HSE12s predicts that Ag1 Cd2 Ga1 S4 (space group Pmn2₁, no. 31) (under uniaxial strain of -3.6% in the [001] direction, other dimensions fixed) has a theoretical minimum direct band gap of 2.524 eV. In experiments on unstrained Ag1 Cd2 Ga1 S4 (Pmn21), the band gap is 2.28 eV (single crystal, 297 K, optical absorption edge). BEEF-vdW gives C₁₈H₁₂As₄ (space group P1̄, no. 2) (remark: doubtful: it includes the strain energy of another functional's geometry) an E_f of 0.2 eV/atom. r²SCAN+rVV10 predicts that WSe₂ (tungsten(IV) selenide) (space group P6̄m2, no. 187) (strained +5.4% in shear between [112̄0] and [11̄00]) has a mean nearest-neighbour distance of 2.514 Å, a smallest first-neighbour distance of selenium of 2.514 Å and a first-shell Se bond distance (max.) of 2.556 Å. PET-OMat-S (machine-learned potential) predicts that Ca1 Ir1 Sn2 (space group Cmcm, no. 63) (strained +3% in shear between [010] and [001]) has an energy relative to the unstrained structure of 1.992 meV per atom and a shear stress σs of 0.913 GPa. DFT-r2SCAN predicts that Co2 Ir1 Nb2 Ru3 (space group Pmm2, no. 25) has a first-shell Ir bond distance (max.) of 2.759 Å. SCAN+rVV10 predicts that Rb4 S1 Se4 Te1 (space group Cm, no. 8) ((100)-plane biaxial strain: +2.4%) has an average volume per atom of 35 Å³/atom. HSE06@PBE predicts that Mo1 Se1 Te1 (space group Cm, no. 8) ((100)-plane biaxial strain: -0.5%) has a theoretical E_gap of 1.2 eV. DFT-PBEsol gives Fe4 Pd1 Pt1 (space group F4̄3m, no. 216) (uniaxial [001] strain of +1%) an average volume per atom of 12 Å³/atom. DFT-r2SCAN gives pyrochlore Y₂V₂O₇ ((111)-plane biaxial strain: +0.75%) an average volume per atom of 11 Å³/atom. rev-vdW-DF2 predicts that F8 Hf1 Sn2 (space group C2/m, no. 12) ((001)-plane biaxial strain: +1.5%) (remark: doubtful) has a cell length c of 4.962 Å. DFT-r2SCAN predicts that Ge3 Ni1 Pd3 Ti2 (space group Amm2, no. 38) has a density of states within about 0.2 eV of the Fermi energy of 0.858 states/eV per atom. DFT (LDA) predicts that rhombohedral double perovskite Ba₂BiTaO₆ (strained +3.6% in shear between [11̄00] and [0001]) has a theoretical minimum direct band gap of 2.544 eV. As measured, Ba2BiTaO6 (R-3) has a band gap of 3.2 eV (film, 40 nm, optical absorption). DFT-PBEsol gives gamma-TaNO ((100)-plane biaxial strain: +1.6%) a conduction-band effective mass of 1.21 m₀. Stillinger-Weber (force field) gives Zn7S3Se4 (space group Imm2) (-0.5% biaxial strain in the (001) plane) an average volume per atom of 21 Å³/atom. optPBE-vdW gives O5 Sn1 W1 (space group C2, no. 5) (under uniaxial strain of +3% in the [010] direction, other dimensions fixed) a harmonic average of the effective mass of holes over crystal directions of 3.297 m₀. PET-OMat-S (machine-learned potential) predicts that Bi1 I1 Zn2 (space group P4/mmm, no. 123) has an E_f of 0.0 eV/atom.